First-principles data

Task: estimate the WC result for ScMo2Al4 [I4/mmm].
Answer: ΔEf -0.4 eV/atom

Task: estimate the HSE06 result for Ga2Al2In3P7 [Imm2].
Answer: average distance from In to its 4 nearest neighbors 2.535 angstrom

Q: What does HSE06 give for Cl2INa [R-3m]?
A: The calculated bandgap is 3.5 eV.

Q: What does r2SCAN give for AsCuIn2Se2 [I-4m2] (biaxially strained by +3% in the (001) plane, cell otherwise fixed)?
A: The average nearest-neighbor distance ⟨dNN⟩ is 2.583 angstrom, the min. In–1NN distance is 2.669 angstrom and the longest In bond length in the first coordination shell is 2.687 angstrom.

Q: What does r2SCAN give for BeN2OPb3 [P4/mmm] (remark: doubtful)?
A: The ΔEf is -0.1 eV/atom.

Task: estimate the HSE06 result for ordered CsSr0.5Ca0.5H3 [Fm-3m].
Answer: calculated bandgap 4.1 eV

Q: What does HSE06 give for Mg2Zn3CdSe4Te2 [P1] (remark: doubtful: it includes the strain energy of another functional's geometry)?
A: The ΔH_mix relative to MgZn2Se2Te (Cm) and MgCd2Se2Te (Cm) is 0.533 meV/atom.

Task: estimate the SevenNet-0 (machine-learned potential) result for ordered In0.4Al0.6As0.4Sb0.6 [R3m] (biaxial ε∥ = -1.5%, (0001) plane) (remark: without LO-TO splitting).
Answer: highest-frequency Γ mode without LO–TO splitting 303 1/cm

Task: estimate the PBEsol+SOC result for Cu2MgTi [P4/mmm].
Answer: electronic DOS in a window of about ±0.2 eV centered on the Fermi energy 0.675 states/eV per atom, maximum local spin moment 0.284 Bohr magnetons and magnitude of the largest atomic orbital magnetic moment 0.003 Bohr magnetons

Q: What does HSE06 give for AuCuSc2Te4 [I-42m]?
A: The electron band mass is 0.42 m0.

Task: estimate the PBEsol result for AlLaNi2As2 [P-3m1].
Answer: ΔEf -0.8 eV/atom

Q: What does PBEsol give for ordered In0.5Ga0.5P0.5As0.5 [Pmc2_1]?
A: The ΔEf is -0.3 eV/atom.

Task: estimate the HSE06 result for AlCuRhSc [F-43m].
Answer: K0 138 GPa

Q: What does HSE06 give for Mo3Ti [Cmcm] (lattice fixed to that of TiV3)?
A: The electronic DOS in a window of about ±0.2 eV centered on the Fermi energy is 0.558 states/eV per atom.

Q: What does r2SCAN give for AuTa [P4/nmm]?
A: The a is 2.876 angstrom, the c-axis lattice parameter is 8.510 angstrom, the ρ is 17.83 g/cm³, the average nearest-neighbor distance ⟨dNN⟩ is 2.876 angstrom, the min. Au–1NN distance is 2.876 angstrom and the longest Au bond length in the first coordination shell is 3.001 angstrom.

Q: What does HSE06 give for ordered CdS0.25Se0.25Te0.5 [P3m1]?
A: The calculated Eg^dir is 0.978 eV.

Task: estimate the r2SCAN+rVV10 result for Co4NbNi [F-43m].
Answer: electronic DOS in a window of about ±0.2 eV centered on the Fermi energy 1.157 states/eV per atom, spin polarization near the Fermi level -58.22 % and maximum local spin moment 1.762 Bohr magnetons

Q: What does r2SCAN+rVV10 give for ZnCd3O8 [R-3]?
A: The V/N is 12 Å³ per atom.

Q: What does HSE06+D3(BJ) give for I3NbO [C2/m]?
A: The ΔEf is -1.4 eV/atom.

Q: What does LDA give for beta-BeO?
A: The elastic stiffness c33 is 488.3 GPa, the elastic stiffness c44 is 135.7 GPa, the Poisson's ratio (Hill) is 0.246, the polycrystalline longitudinal sound velocity is 11.53 km s⁻¹, the polycrystalline transverse sound velocity is 6.694 km s⁻¹ and the Debye temperature ΘD from the average sound velocity is 1160 K.
Experiment gives BeO (P63mc) a Poisson's ratio of 0.201 (isotropic average of measured elastic constants), a longitudinal speed of sound of 11910 m/s (porosity 0.006) and a Debye temperature of 1200 K (approximate). Experiment gives BeO (bromellite, P63mc) a transverse speed of sound of 7.345 km/s (polycrystal, 298 K, ultrasonic interferometry).

Task: estimate the HSE06 result for Ca2CuO3 [Immm] (biaxial ε∥ = -2%, (100) plane).
Answer: electronic DOS in a window of about ±0.2 eV centered on the Fermi energy 0.084 states/eV per atom, strain energy Es 12.18 meV/atom and average in-plane stress (tensile positive) -8.097 GPa

Task: estimate the MACE-MPA-0 (machine-learned potential) result for Co2NiAl3 [P4/mmm] (on the lattice of Co2PtAl3) (remark: doubtful: it relaxed to a cell whose proportions differ from the given one's by over 8%).
Answer: lowest Γ-point phonon frequency excluding acoustic modes (imaginary reported as negative) 117.5 1/cm

Q: What does PET-OMat-S (machine-learned potential) give for NiAs-type PtSn [P63/mmc] (remark: without LO-TO splitting)?
A: The highest-frequency Γ mode without LO–TO splitting is 180 1/cm.

Task: estimate the rVV10 result for Zr4S2Te5Se [P1] (remark: doubtful: it relaxed to a cell whose proportions differ from the given one's by over 8%).
Answer: V/N 29 Å³ per atom

Task: estimate the r2SCAN result for ordered CuBS1.5Se0.5 [C2] (biaxial ε∥ = +1%, (001) plane) (remark: without LO-TO splitting).
Answer: highest-frequency Γ mode without LO–TO splitting 630 1/cm

Task: estimate the PBEsol result for Cs6OPo2 [P-3m1] (remark: without LO-TO splitting).
Answer: highest-frequency Γ mode without LO–TO splitting 212 1/cm

Q: What does r2SCAN give for AgAu2KSe2 [C2/m] (remark: without LO-TO splitting)?
A: The highest-frequency Γ mode without LO–TO splitting is 248 1/cm.

Task: estimate the PET-OMAD-S (machine-learned potential) result for BaO4Y2 [Fd-3m].
Answer: V/N 17 Å³ per atom

Q: What does LDA give for P2Rh3 [P-4m2]?
A: The electronic DOS in a window of about ±0.2 eV centered on the Fermi energy is 0.522 states/eV per atom.

Q: What does PBEsol give for TaW2Mo [F-43m]?
A: The a is 6.350 angstrom, the ρ is 16.72 g/cm³ and the average nearest-neighbor distance ⟨dNN⟩ is 2.750 angstrom.

Task: estimate the HSE06 result for AsIn3P2 [P6_3mc].
Answer: calculated bandgap 1.0 eV

Q: What does EAM (force field) give for AuW5 [Cmmm]?
A: The V/N is 16 Å³ per atom.